C4H6N6O3 (C2/c): calculated and measured properties

### Volume
| source | value | notes |
|---|---|---|
| rVV10 | 9.477 Å³/atom | calculated |
| r2SCAN+rVV10 | 9.198 Å³/atom | calculated |
| r2SCAN+D3(BJ) | 9.381 Å³/atom | calculated |
| HSE06+D3 | 9.663 Å³/atom | calculated |
| r2SCAN+D3(BJ)-ATM | 9.472 Å³/atom | calculated |
| experiment | 9.76 Å³/atom | 100 K, diffraction |